Calculated properties

Within DFT-PBEsol, AlAs (aluminium arsenide) is found to have an average volume per atom of 22.9 Å^3/atom. As measured, it has a volume of 22.67 Å³/atom (diffraction).
Within DFT-PBEsol, monoclinic Co1 Re1 Si2 (space group P2_1, no. 4) is found to have an average volume per atom of 12.3 Å^3/atom.
Within DFT-PBEsol, orthorhombic ordered In0.8Ga0.2P (space group Imm2, no. 44) is found to have an average volume per atom of 24.2 Å^3/atom.
beta-diplatinum silicide was studied in SevenNet-0 (machine-learned potential), where its average volume per atom equals 14.9 Å^3/atom. Experiment gives Pt2Si (I4/mmm) a volume of 15.49 Å³/atom (diffraction).